Computed values

## BaZnPF (space group P4/nmm)
PBE results
elastic constant C13: 35.54 GPa
elastic constant C33: 80.20 GPa
elastic constant C44: 31.05 GPa
Poisson's ratio (Hill average): 0.265
longitudinal speed of sound in a polycrystal: 4.310 km/s
transverse speed of sound in a polycrystal: 2.436 km/s

## cubic Ir₆NbScB (space group F-43m)
PBEsol results
density of states within about 0.2 eV of the Fermi level: 0.400 states/eV per atom

## Al4PAs2Sb (space group Pm), +0.8% uniaxial strain along [001]
HSE06 results
calculated band gap: 1.38 eV

## MgZn2O3 (space group P-3m1), at 6 GPa
PBE+D4 results
static dielectric constant: 17.6

## monoclinic Re₂W₂Se₇Te (space group Pm)
r2SCAN+D3(BJ) results
formation energy: -0.32 eV per atom

## LiCuCl2 (space group R-3m)
PBE results
remark: without LO-TO splitting
highest zone-center phonon frequency: 258 cm⁻¹

## tetragonal InTiN₂ (space group P4/mmm), lattice parameters set to HfTiN₂ values
LDA results
density of states at the Fermi level: 0.369 states/eV per atom
mean Fermi velocity: 4.817 10⁵ m/s
shear modulus (Hill average): 135.9 GPa
Young's modulus (Hill average): 355.1 GPa
elastic constant C11: 485.9 GPa
elastic constant C12: 200.3 GPa

## filled skutterudite Ru₄CeP₁₂
LDA results
lowest optical phonon at the zone centre (negative if imaginary): 86.91 cm⁻¹

## trigonal TiHfSe₄ (space group P-3m1), under uniaxial strain of +2% in the [11-20] direction
rev-vdW-DF2 results
calculated band gap: 0.00 eV

## orthorhombic HfPbSc₂O₆ (space group Pmn2₁)
HSE06 results
calculated smallest direct gap: 4.436 eV

## orthorhombic Pb₄SSe₃ (space group Pmm2)
rev-vdW-DF2 results
remark: doubtful
mean electron effective mass: 0.14 electron masses

## anatase IrO₂
PBEsol results
density of states within about 0.2 eV of the Fermi level: 0.603 states/eV per atom
shear modulus (Hill average): 79.72 GPa
Young's modulus (Hill average): 211.9 GPa
energy relative to the rutile structure: 302.8 meV/atom
Poisson's ratio (Hill average): 0.329
longitudinal speed of sound in a polycrystal: 5.501 km/s

## monoclinic SnZnPd₂La₂ (space group Pc)
PET-OMAD-S (machine-learned potential) results
bulk modulus: 67 GPa

## trigonal ZnHgSe₂ (space group P3m1), under uniaxial strain of -2% in the [0001] direction
PBE results
volume: 27.4 Å³ per atom

## monoclinic Ga₃PAs₂ (space group Cm), under uniaxial strain of -2.4% in the [001] direction
PBE results
volume: 22.5 Å³ per atom

## monoclinic Ti₅ZrN₆ (space group C2/m), under uniaxial strain of +2.4% in the [100] direction
LDA results
density of states within about 0.4 eV of the Fermi level: 0.421 states/eV per atom

## monoclinic Co₃RuN (space group C2)
PET-OMat-S (machine-learned potential) results
formation energy: 0.30 eV per atom

## rhombohedral PbSiP₂ (space group R3m)
optB88-vdW results
elastic constant C11: 93.26 GPa
elastic constant C12: 24.66 GPa
elastic constant C13: 5.65 GPa
elastic constant C33: 34.15 GPa
elastic constant C44: -6.79 GPa

## orthorhombic Ti₂SrBaO₆ (space group Pmm2), ε = +2.25% along [100], all other strain components zero
vdW-DF-cx results
remark: doubtful
hole mass (harmonic mean over directions): 1.171 m_e

## orthorhombic SbBN₂ (space group Pmmn), 1.5 GPa
PBEsol results
density of states within about 0.2 eV of the Fermi level: 0.272 states/eV per atom

## orthorhombic TiW₂HfO₈ (space group Cmmm), under uniaxial strain of +1% in the [001] direction
r2SCAN results
density of states within about 0.4 eV of the Fermi level: 0.379 states/eV per atom
energy relative to the unstrained cell: 1.194 meV/atom
uniaxial stress, positive in tension: 3.480 GPa

## CoSb3 (space group Im-3)
PBEsol results
calculated band gap: 0.21 eV
experiment: band gap 0.03 eV (skutterudite, ultraviolet photoemission spectroscopy)

## TiGeO4 (space group Pmmm), -2% uniaxial strain along [100]
PBE results
longest distance from Ge to its first shell of neighbours: 2.011 Å
mean transverse strain: 0.702 %

## trigonal Ag₉InGeBi (space group P3m1)
PET-OMAD-S (machine-learned potential) results
volume: 18.1 Å³ per atom

## monoclinic AlGa₃In₂P₆ (space group Cm), +1.6% (100) biaxial strain
PBEsol results
longest distance from P to its first shell of neighbours: 2.558 Å
strain normal to the (100) plane: -1.008 %

## orthorhombic Ta₃W₂ (space group Fmmm), ε = -3% along [100], all other strain components zero
r2SCAN results
mean distance to the nearest neighbour: 2.723 Å
shortest distance from W to its first shell of neighbours: 2.664 Å
longest distance from W to its first shell of neighbours: 3.234 Å

## elpasolite LaLiCs₂Cl₆, 2 GPa
HSE06@PBE results
remark: doubtful: the result may have an error that comes from the set-up or the analysis
calculated smallest direct gap: 8.398 eV

## tetragonal Cu₂YLaSb₄ (space group P4mm), under uniaxial strain of +2.4% in the [100] direction
PBE results
density of states within about 0.2 eV of the Fermi level: 0.331 states/eV per atom

## orthorhombic Mn₄Na₄PAs₃ (space group Pmm2), non-spin-polarized
PBEsol results
calculated band gap: 0.00 eV

## orthorhombic AlCuAgPt (space group Pmmm), -1% (001) biaxial strain
PET-MAD-S 1.6 (machine-learned potential) results
energy relative to the unstrained cell: 2.145 meV/atom
mean in-plane stress, positive in tension: -2.432 GPa

## trigonal WSiC₂ (space group P3m1), +2.25% (0001) biaxial strain
PBEsol results
strain normal to the (0001) plane: -1.140 %

## hexagonal AlGaIn₂O₆ (space group P-6m2)
PBEsol results
remark: without LO-TO splitting
highest zone-center phonon frequency: 718 cm⁻¹